First-principles data

At the HSE06 level, RhNi3Ag2 (Amm2) shows an energy of formation of 0.10 eV/atom.
At the PBEsol level, Ag2O (Imma) shows an energy of formation of 0.00 eV/atom. Measurements on Ag2O (Pn-3m) find a formation enthalpy of -31 kJ/mol (298 K, Kubaschewski thermochemical tables).
According to MACE-MPA-0 (machine-learned potential), Na6GeSO8 (I41/amd) has an energy of formation of -1.84 eV/atom.
According to SCAN, ScGaO3 (C2/c) (remark: doubtful: it includes the strain energy of another functional's geometry) has an energy of formation of -3.01 eV/atom.
At the HSE06 level, LaY5IrSe2 (Amm2) (remark: doubtful: it includes the strain energy of another functional's geometry) shows an energy of formation of -0.98 eV/atom.
According to r²SCAN-L, VMo3B4 (P-1) (remark: doubtful: it includes the strain energy of another functional's geometry) has an energy of formation of -0.54 eV/atom.
At the LDA level, Ca6AlSnO2 (Fm-3m) (remark: doubtful: it includes the strain energy of another functional's geometry) shows an energy of formation of -1.75 eV/atom.
According to PBEsol, Sc3CuO (P4/mbm) has an energy of formation of -1.37 eV/atom.
According to PBEsol, Ba2IrRhBi2F2 (P-4m2) has an energy of formation of -1.62 eV/atom.
At the r²SCAN level, Sr3WS6 (C2/m) shows an energy of formation of -1.52 eV/atom.
At the SevenNet-l3i5 (machine-learned potential) level, K3SF (Pm-3m) shows an energy of formation of -1.68 eV/atom.
According to r²SCAN, AgCuCdSiS4 (I-4) has an energy of formation of -0.60 eV/atom.
According to SCAN, WPbS2Se2 (P3m1) (remark: doubtful: it includes the strain energy of another functional's geometry) has an energy of formation of -0.04 eV/atom.
According to r²SCAN, NiZrO3 (R-3) has an energy of formation of -2.58 eV/atom.
According to PBEsol, Al5PtCo2 (I4/mmm) has an energy of formation of -0.55 eV/atom.
According to HSE06, CaGd3Se4 (Cmmm) (remark: not the ground state) has an energy of formation of -1.98 eV/atom.